DFT results

Crystal & Space group & System & experimental value & Theory & Remark & Result \\
\hline
tetragonal Rb2ScAl9C2Se12 & P-4m2, #115 & - & - & DFT (r2SCAN) & - & net magnetic moment μ 0.00 μB per atom \\
trigonal magnesium arsenide & - & spin polarization neglected & Mg3As2 (Pn-3m): volume = 22.70 Å³/atom (diffraction) & r2SCAN+rVV10 & - & V/N 21.0 Å^3/atom \\
La3O4(NO3) & Cmmm & - & - & DFT (r2SCAN) & - & formation enthalpy -2.66 eV atom⁻¹ \\
monoclinic Co2GeSi (001) & P21, #4 & spin polarization neglected & - & DFT (r2SCAN) & - & specific surface energy 1.71 J m-2 \\
Sb3AsS6 & Pmc21 & - & - & r2SCAN+rVV10 & - & net magnetic moment μ 0.00 μB per atom \\
monoclinic Ba24AgN8F23 (110) & Cm, #8 & - & - & DFT (r2SCAN) & - & specific surface energy 0.32 J m-2 \\
triclinic Cs2S8O25 & P1, #1 & - & - & r2SCAN+rVV10 & with most of the surface rearranged & flatness of the equilibrium crystal shape 1.21 \\
PoO(TeO3) & Pnma & - & - & r2SCAN+rVV10 & - & V/N 15.8 Å^3/atom \\
tetragonal Cs3Cu2AlSn2S8 (100) & P422, #89 & - & - & DFT (r2SCAN) & - & specific surface energy 0.16 J m-2 \\
trigonal NaCe2Y5Th2N10 & P3m1, #156 & compare: mixture & - & LDA against the same mixture relaxed again & - & ΔE_LDA vs. competing-phase mixture 68 meV atom⁻¹ \\
NaPd2 & Fd-3m & - & - & DFT (r2SCAN) & - & formation enthalpy -0.18 eV atom⁻¹ \\
monoclinic CsRbHf4Zr4N10 & P2/m, #10 & - & - & r2SCAN+rVV10 & - & V/N 13.6 Å^3/atom \\
orthorhombic Mg23ZnSb4As4N8 & Amm2, #38 & - & - & DFT (r2SCAN) & - & energy above the convex hull of competing phases 25 meV atom⁻¹ \\
chalcopyrite BeCN2 (110) & - & - & - & DFT (r2SCAN) & - & specific surface energy 1.82 J m-2 \\
trigonal InSiAsO6 & P312, #149 & - & - & r2SCAN+rVV10 & - & formation enthalpy -2.13 eV atom⁻¹ \\
trigonal Rb2NiTeO6 & P-3m1, #164 & - & - & B3LYP & - & theoretical VBM–CBM gap 3.26 eV \\
orthorhombic LaNiInH2 & Amm2, #38 & - & - & DFT (r2SCAN) & - & V/N 14.8 Å^3/atom \\
rhombohedral Fe3Te4 (10-11) & R-3, #148 & - & - & DFT (r2SCAN) & - & specific surface energy 0.07 J m-2 \\
WMoSe2S2 & P-6m2 & - & - & DD-RSH-CAM with spin-orbit coupling & - & theoretical minimum direct energy gap less the fundamental gap with the dielectric-dependent range-separated hybrid DD-RSH-CAM 0.08 eV \\
orthorhombic Zr3TaBN3 & Cmcm, #63 & - & - & DFT (r2SCAN) & - & shear modulus 165 GPa; Young's modulus 412 GPa \\
NaFeTiO4 & Pmc21 & - & NaFeTiO4 (Pnma): density = 4.339 g/cm³ (X-ray density, X-ray diffraction) & r2SCAN+U & - & mass density 4.33 g/cm3; energy above the convex hull of competing phases 8 meV atom⁻¹ \\
tetragonal Y2Cu8InSn & P-4m2, #115 & - & - & DFT (r2SCAN) & - & formation enthalpy -0.26 eV atom⁻¹ \\
cubic Y6Al2N & Fm-3m, #225 & - & - & DFT (r2SCAN) & - & E_surf for the lowest-energy termination of the most easily formed face 0.93 J m-2; Φ (lowest-energy face, lowest-energy termination) 2.87 eV \\
InZr2N2 & R3m & - & - & DFT (r2SCAN) & - & net magnetic moment μ 0.00 μB per atom \\
red zinc diphosphide & - & - & density = 3.51 g/cm³ (tetragonal) & DFT (r2SCAN) & - & mass density 3.59 g/cm3; energy above the convex hull of competing phases -122 meV atom⁻¹; cohesive energy (E_coh) 3.08 eV atom⁻¹ \\
rhombohedral Na8Bi7SbO24 & R3, #146 & - & - & the study of doping limits (r2SCAN, against HSE06's band edges) & - & p-type doping limit relative to the valence band maximum 2.07 eV; n-type Fermi-level limit below E_C -1.43 eV \\
trigonal TaMoTeF15 & P-3, #147 & - & - & r2SCAN+rVV10 & - & shear modulus 5 GPa; Young's modulus 12 GPa \\
trigonal CdGeI4 & P-3m1, #164 & - & - & G0W0 from r2SCAN (with r2SCAN's spin-orbit coupling added) & - & smallest direct bandgap in single-shot GW (G₀W₀) with spin–orbit effects 3.02 eV; theoretical minimum direct gap minus fundamental gap from G0W0 with spin-orbit coupling 0.16 eV \\
orthorhombic Cs2MgO2 & Ibam, #72 & - & - & DFT (r2SCAN) & - & shear modulus 8 GPa; Young's modulus 23 GPa \\
CrCoP & P-62m & (11-21) surface & - & RPBE & on the CoP side of (11−21), next to Co and Cr & final-state energy E_FS for N2 dissociation (adjacent fragments, RPBE) -1.55 eV \\
monoclinic GdBi23Cu8O48 & C2, #5 & - & - & r2SCAN+U & - & K_0 50 GPa \\
tetragonal PbBiCuO2Te & P4/nmm, #129 & orbitals: Bi Cu O Pb Te & - & r2SCAN+rVV10 & - & monolayer VBM O(p) fraction 1 %; monolayer VBM Pb(s) fraction 0.00 %; monolayer VBM Pb(p) fraction 0.00 %; monolayer VBM Te(s) fraction 0.00 %; monolayer VBM Te(p) fraction 70 %; monolayer CBM Bi(s) fraction 0.00 % \\